Compound & Space group & Method & Remark & Result & measured \\
\hline
NaVSi2O6 & C2/c & rev-vdW-DF2 & - & V spin moment 1.48 Bohr magnetons & - \\
Sr2(VO)3(SeO3)5 & #62 & revPBE+D3 & - & V spin moment 0.66 Bohr magnetons & - \\
α′-NaV2O5 & - & r²SCANh & - & V spin moment 0.38 Bohr magnetons & - \\
Magnéli phase tetravanadium heptoxide & - & SCAN & - & V spin moment 1.33 Bohr magnetons & - \\
VMoO5 & P4/n & r2SCAN & - & V spin moment 0.62 Bohr magnetons & ordered moment 0.41 μB (for V, 2 K, neutron powder diffraction) \\
rocksalt vanadium monoxide & - & revTPSS & - & V spin moment 1.75 Bohr magnetons & - \\
TiAl3-type VPt3 & - & optB88-vdW & - & V spin moment 0.91 Bohr magnetons; Pt spin moment 0.05 Bohr magnetons & VPt3 (phase not stated): ordered moment 1 μB (for V, 1.7 K, atomically ordered) \\
VCl3 (vanadium(III) chloride) & #148 & SCAN & - & V spin moment 1.72 Bohr magnetons & - \\
rocksalt vanadium mononitride & - & LDA & - & V spin moment 0.00 Bohr magnetons & - \\
D022 VNi3 & #139 & vdW-DF2 & - & V spin moment 0.00 Bohr magnetons; Ni spin moment 0.00 Bohr magnetons & - \\
potassium vanadium oxide KV4O10 & #63 & RPBE & it relaxed far from the starting structure & V spin moment 0.18 Bohr magnetons & - \\
α-VIr & - & r²SCAN+rVV10 & - & V spin moment 0.00 Bohr magnetons & - \\
Magnéli phase V5O9 & - & r²SCAN+D3 & - & V spin moment 1.28 Bohr magnetons & - \\
MoPt2-type VPt2 & - & BLYP & - & V spin moment 0.00 Bohr magnetons & - \\
gallium vanadium sulfide GaV4S8 & #216 & vdW-DF-cx & - & V spin moment 0.14 Bohr magnetons & GaV4S8 (R3m): ordered moment 0.3 μB (for V, the larger of two sites' moments, at 1.5 K, by neutron diffraction, on a powder) \\
VOCl (vanadium(III) oxide chloride) & #59 & RPBE & it relaxed far from the starting structure & V spin moment 1.54 Bohr magnetons & ordered moment 1.48 μB (orthorhombic, for V, 4 K) \\